Simulation summary

| Compound | Symmetry | Case | Theory | Remark | Result | observed |
|---|---|---|---|---|---|---|
| AlGaMgO4 | No. 12 | neutral aluminum-on-gallium antisite, 42-atom cell | HSE06 | - | computed widest band gap in the vicinity of the Fermi level 5.737 eV; computed energy separation between the highest filled and lowest empty states 5.737 eV | - |
| Ti2WSiC4 | No. 156 | chromium-for-tungsten substitution, 1 in 4 | MACE-MPA-0 (machine-learned potential) | - | substitution energy -0.1 eV | - |
| Ni4Co(101) slab | No. 87 | 8.8 Å film | HISS | - | computed energy band gap 0.0 eV | - |
| Pt2YSrP2 | No. 164 | neutral platinum-on-yttrium antisite, 24-atom cell | vdW-DF-cx | - | average DOS within approximately ±0.4 eV of the Fermi level 0.413 states/eV per atom | - |
| SnAg2Se3(010) slab | No. 36 | 7.3 Å film | PBEsol | - | surface energy per unit area 0.1 J/m² | - |
| Ta4Au | Fmmm | (010) surface, 9.0 Å film | BEEF-vdW | doubtful: it includes the strain energy of another functional's geometry | surface energy per unit area 2.1 J/m² | - |
| CoLa2Ba(11-20) slab | No. 160 | 6.1 Å film | PBEsol | - | mean nearest-neighbor separation 2.709 angstrom; film thickness t from the outermost nuclear positions 7.300 angstrom; shortest interatomic distance 2.359 angstrom | - |
| Rh3Ru(0001) slab | No. 194 | 8.6 Å film | LDA | - | average DOS within approximately ±0.2 eV of the Fermi level 1.518 states/eV per atom | - |
| Heusler SnCo2Mn | - | antimony-for-manganese substitution, 1 in 8 | BEEF-vdW | - | average DOS within approximately ±0.4 eV of the Fermi level 0.371 states/eV per atom; spin polarization near E_F 47.45 %; net spin magnetic moment per cell 38.09 Bohr magnetons; largest local spin magnetic moment μ_spin 3.284 Bohr magnetons | - |
| Pt2Ti3Si3 | No. 63 | - | r2SCAN-L | - | average DOS within approximately ±0.4 eV of the Fermi level 0.597 states/eV per atom | - |
| ε-FeSi | P213 | - | HSEsol | - | computed widest band gap in the vicinity of the Fermi level 1.396 eV; computed energy separation between the highest filled and lowest empty states 1.396 eV | band gap 0.07 eV (cubic B20, single crystal, infrared reflectivity) |
| Bi2Sb2S3 | No. 166 | neutral bismuth-on-antimony antisite, 28-atom cell, from the pure elements | rVV10 | - | ΔE_f 0.0 eV | - |
| Al3InP2As2 | No. 115 | neutral vacancy on the aluminum sublattice (next to 4 P), 32-atom cell | PBEsol | doubtful | net spin magnetic moment per cell 0.182 Bohr magnetons; largest local spin magnetic moment μ_spin 0.025 Bohr magnetons | - |
| Cr3Si | Pm-3n | Fe substituting for Si, 12.5% Fe | PBEsol | - | average DOS within approximately ±0.4 eV of the Fermi level 0.753 states/eV per atom; spin polarization near E_F -3.41 %; net spin magnetic moment per cell 1.923 Bohr magnetons; largest local spin magnetic moment μ_spin 1.419 Bohr magnetons | - |
| ZnSc2(100) slab | No. 139 | 4.9 Å film | HSE06 | - | work function Φ 3.5 eV | - |
| LaIr2In2 | I4/mmm | (100) surface, 8.6 Å film | HSE06 | - | work function Φ 4.0 eV | - |
| CoCaBaN2 | No. 12 | sulfur-for-nitrogen substitution (5-fold site), 25% S | PBEsol | - | unit-cell edge length a 12.57 angstrom; b-axis lattice constant 5.006 angstrom; unit-cell edge length c 8.985 angstrom; average of the 2 shortest interatomic distances from the doping site 2.135 angstrom; volumetric strain based on volume per atom 11.34 % | - |
| CuCaO2 | No. 123 | tellurium-for-calcium substitution, 1 in 8 | OFR2 | doubtful: it includes the strain energy of another functional's geometry | substitution energy 5.9 eV | - |
| Y2VO5 | C2/c | Ca substituting for V, 1 in 4 | r2SCAN | - | net spin magnetic moment per cell 1 Bohr magnetons; largest local spin magnetic moment μ_spin 0.756 Bohr magnetons | - |
| RhLaSb2 | No. 12 | neutral antimony self-interstitial, 32-atom cell, from the pure elements | HSE06 | doubtful: it includes the strain energy of another functional's geometry | ΔE_f 1.1 eV | - |
| CoI3 | No. 148 | two-dimensional crystal, 3 layers | HSE06 | - | computed direct gap E_g,dir 1.738 eV | - |
| Cu2ZnAlTe4 | I-42m | Cl substituting for Te, 1 in 16 | MACE-MPA-0 (machine-learned potential) | - | substitution energy -1.1 eV | - |
| ordered In0.5Ga0.5P(010) slab | No. 8 | 10.0 Å film | HSE06 | - | mean nearest-neighbor separation 2.398 angstrom; film thickness t from the outermost nuclear positions 8.585 angstrom; shortest interatomic distance 2.320 angstrom | - |
| ordered Mg0.5Zn0.5Te | No. 62 | - | HLE16 | - | computed energy band gap 2.6 eV | - |